Si3GeSn2 in I-4m2, +1% biaxial strain in the (001) plane by r²SCANh => computed bandgap energy 0.8 eV
orthorhombic ordered GaSBr0.5I0.5 in Pmm2 by r²SCAN+D3(BJ) => computed bandgap energy 1.2 eV
monoclinic ordered Rb0.25K0.5Na0.25Br in P2/m, +3% biaxial strain parallel to (001) by HSE06 => computed bandgap energy 5.2 eV
Sr2Ir2ZnCd3 in Pm by HSE06 => computed bandgap energy 0.0 eV
monoclinic PbGe3Se2Te2 in Cm by HISS => computed bandgap energy 1.0 eV
orthorhombic Al2BiSbO8 in Cmmm by PBE0-1/3 => computed bandgap energy 3.6 eV
RaTiO3 in Pm-3m by DD-r²SCANH => computed bandgap energy 3.3 eV
rhombohedral Li2NaInCl6 in R3 by GW (G0W0 from HSE06) => computed bandgap energy 6.8 eV
hexagonal BaGaBO3F2 in P63/m, fixed BaAlBO3F2 cell by HSE06 => computed bandgap energy 7.3 eV
CdAlInGeSbAs3 in P1 by evGW0@r²SCAN => computed bandgap energy 0.9 eV
trigonal SrRu2O6 in P-31m by rev-vdW-DF2 => computed bandgap energy 0.0 eV; vs measured: band gap 0.4 eV (single crystal, 10 K, Ru L3 RIXS)
tetragonal LaTi2Si2N in I4/mmm by HSE06 => computed bandgap energy 0.0 eV
rhombohedral Sc2GeSe in R-3m by WC => computed bandgap energy 0.0 eV
rhombohedral SrCaNBr in R-3m by r2SCAN => computed bandgap energy 2.5 eV
Sc4In2GaN7 in R3m by HISS => computed bandgap energy 2.7 eV
hexagonal RbCdP in P63/mmc by HSE06 => computed bandgap energy 0.9 eV
monoclinic Ti2TaWC4 in P2/m by HSE06 => computed bandgap energy 0.0 eV
rhombohedral ordered AlAs0.4Sb0.6 in R3m by HSE06 => computed bandgap energy 1.3 eV
orthorhombic NiAu2CuSn2 in Immm, external pressure of 8 GPa by vdW-DF => computed bandgap energy 0.0 eV
CsTiO6Cl in P312 by HSE06 => computed bandgap energy 3.0 eV
monoclinic ordered Cu2ZrSe1.5S1.5 in Cm, -1.5% biaxial strain parallel to (001) by MN15 => computed bandgap energy 2.7 eV
monoclinic ordered ZnS0.6Te0.4 in C2, uniaxial [010] strain of +1.5% by DSH => computed bandgap energy 2.8 eV
rhombohedral MgCd2WO6 in R3, applied [0001]–[11-20] shear of +3% by GW (G0W0 from HSE06) => computed bandgap energy 4.2 eV
tetragonal Ti2Ag in I4/mmm, uniaxial [100] strain of -1% by LDA => computed bandgap energy 0.0 eV